Li2FeSiO4 (Pmn21): calculated and measured properties

Volume: calculated: HSE 10.28 Å³/atom; r2SCAN+U 10.26 Å³/atom; r2SCANh 10.15 Å³/atom; r²SCAN 10.2 Å³/atom; GGA-PBE 10.56 Å³/atom; PBE+U 10.67 Å³/atom | lab: 10.44 Å³/atom (diffraction)
Néel temperature: calculated: r2SCAN+U 8.7 K | lab: 25 K (Pmn21)
Curie-Weiss temperature: calculated: r2SCAN+U -18 K | lab: -93.5 K (Pmn21)